{"compound": "MgHg4S4Se", "space_group": "R3m", "method": "MACE-MPA-0 (machine-learned potential)", "E_form [eV atom⁻¹]": -0.4}
{"compound": "CaMgSn2O6", "space_group": "Imm2", "method": "DFT (r2SCAN)", "E_form [eV atom⁻¹]": -2.3}
{"compound": "zinc-blende indium antimonide", "system": "-1% uniaxial strain parallel to [110]", "method": "LAK", "average volume per atom [A^3/atom]": 37, "lab value": "unstrained InSb (F-43m): volume 33.85 Å³/atom (diffraction)"}
{"compound": "hexagonal sodium phosphide", "method": "DFT (PBEsol)", "average volume per atom [A^3/atom]": 23, "lab value": "volume 23.32 Å³/atom (165 K, diffraction)"}
{"compound": "Al2Cs2P2S", "space_group": "C2/m", "method": "PET-OMat-S (machine-learned potential)", "E_form [eV atom⁻¹]": -0.8}
{"compound": "LiCd2AlSe4", "space_group": "I-4", "system": "at 4 GPa", "method": "DFT (PBEsol)", "lowest optical phonon frequency at Γ (imaginary shown as negative) [1/cm]": 38.07, "relative permittivity ε_r (electronic contribution, averaged over directions)": 6.230, "long-wavelength refractive index n_∞ averaged over polarisation directions": 2.496, "optical birefringence (extraordinary minus ordinary)": -0.040}
{"compound": "AuMgCsS2", "space_group": "Cmme", "method": "DFT (PBEsol)", "E_form [eV atom⁻¹]": -1.1}
{"compound": "ZnSnSeTe", "space_group": "Pm", "method": "DFT (PBEsol)", "remark": "without LO-TO splitting", "highest phonon wavenumber at q = 0 (without LO–TO splitting) [1/cm]": 226}
{"compound": "Sr2Au4ZnAgAl4", "space_group": "C2/m", "system": "at 0.5 GPa", "method": "DFT (PBEsol)", "lowest optical phonon frequency at Γ (imaginary shown as negative) [1/cm]": 43.94}
{"compound": "AuAg3Se2", "space_group": "R32", "system": "-1% uniaxial strain parallel to [11-20]", "method": "r2SCAN-L", "remark": "doubtful: the gap is so narrow that the bands may be crossed or inverted", "theoretical energy gap [eV]": 0.1, "lab value": "unstrained AuAg3Se2 (I4132): band gap 0.9 eV (powder, diffuse reflectance)"}
{"compound": "Sn2Ni3Ag2", "space_group": "R-3m", "method": "DFT (PBEsol)", "bulk modulus B_0 [GPa]": 131}
{"compound": "TaSc2LiO6", "space_group": "P2_1/c", "method": "DFT (r2SCAN)", "E_form [eV atom⁻¹]": -3.3}
{"compound": "InLaGe2", "space_group": "P-3m1", "method": "MACE-MPA-0 (machine-learned potential)", "bulk modulus B_0 [GPa]": 58}
{"compound": "ZnPtMg", "space_group": "Amm2", "method": "PET-MAD-S 1.6 (machine-learned potential)", "G_Hill [GPa]": 41.53, "polycrystalline Young's modulus (Hill) [GPa]": 111.0, "Poisson's ratio from the Hill-averaged bulk and shear moduli": 0.336, "polycrystalline longitudinal elastic wave velocity v_l [km s⁻¹]": 4.021, "speed of sound (shear waves, polycrystal) [km s⁻¹]": 1.998, "Debye temperature from elastic constants [K]": 269.8}
{"compound": "Ti (titanium)", "space_group": "P6/mmm", "method": "AM05", "lowest optical phonon frequency at Γ (imaginary shown as negative) [1/cm]": 138.9}
{"compound": "Hf2ZrTiN2", "space_group": "Amm2", "method": "DFT (PBEsol)", "bulk modulus B_0 [GPa]": 202}
{"compound": "Mg2SrP2", "space_group": "P-3m1", "system": "+2.4% [0001] uniaxial strain, lateral dimensions fixed", "method": "DFT-LDA", "theoretical lowest direct band-gap energy E_dir [eV]": 1.821}
{"compound": "AlWMoTi", "space_group": "P4mm", "method": "hybrid DFT (HSE06)", "remark": "doubtful: it includes the strain energy of another functional's geometry", "E_form [eV atom⁻¹]": -0.2}
{"compound": "PdMoTa4", "space_group": "P4/mmm", "method": "MACE-MPA-0 (machine-learned potential)", "E_form [eV atom⁻¹]": -0.1}
{"compound": "B2PAs", "space_group": "Pmc21", "method": "DFT (r2SCAN)", "average volume per atom [A^3/atom]": 13}
{"compound": "Al5P2AsBi2", "space_group": "I-4m2", "method": "HISS", "remark": "without LO-TO splitting", "highest phonon wavenumber at q = 0 (without LO–TO splitting) [1/cm]": 433}
{"compound": "BiLuO4", "space_group": "C2/c", "method": "DFT (PBEsol)", "remark": "without LO-TO splitting", "highest phonon wavenumber at q = 0 (without LO–TO splitting) [1/cm]": 619}
{"compound": "ZnCoHf", "space_group": "Cmcm", "system": "+1.5% uniaxial strain parallel to [100]", "method": "WC", "N(E) within ~0.2 eV of E_F [states/eV per atom]": 0.546}
{"compound": "ordered LiCl0.5Br0.5", "space_group": "P-4m2", "system": "P = 0.5 GPa", "method": "DFT (PBEsol)", "static ε_r": 5}
{"compound": "BiSO", "space_group": "I4/mmm", "method": "hybrid DFT (HSE06)", "theoretical energy gap [eV]": 1.1}
{"compound": "Al6Mn3VNb2", "space_group": "Imm2", "method": "MACE-MPA-0 (machine-learned potential)", "average volume per atom [A^3/atom]": 14}
{"compound": "TiGeSi", "space_group": "Cmmm", "system": "keeping the WGeSi lattice", "method": "DFT (r2SCAN)", "average nearest-neighbor distance [angstrom]": 2.628, "mean bond length between the Ti site and its 10 nearest neighbours [angstrom]": 2.666}
{"compound": "NiFeHfSi2", "space_group": "I-4m2", "system": "-0.8% uniaxial strain parallel to [001]", "method": "hybrid DFT (HSE06)", "lowest optical phonon frequency at Γ (imaginary shown as negative) [1/cm]": 135.7}
{"compound": "Ru2W3Ta", "space_group": "Cmmm", "method": "DFT (PBEsol)", "N(E) within ~0.2 eV of E_F [states/eV per atom]": 1.055, "ħω_p (directional average) [eV]": 5.914, "mean ρ_0 × λ over crystal directions [10⁻¹⁶ Ω m²]": 6.918}
{"compound": "PdPtLa2", "space_group": "Fm-3m", "method": "DFT (r2SCAN)", "theoretical energy gap [eV]": 0.0}
{"compound": "CaPdAl6", "space_group": "P4/mmm", "system": "-2.4% biaxial strain in the (001) plane, other dimensions held", "method": "LAK", "N(E) within ~0.2 eV of E_F [states/eV per atom]": 0.259}
{"compound": "Cu2GaBS4", "space_group": "I-42m", "method": "DFT (r2SCAN)", "lowest optical phonon frequency at Γ (imaginary shown as negative) [1/cm]": 101.2}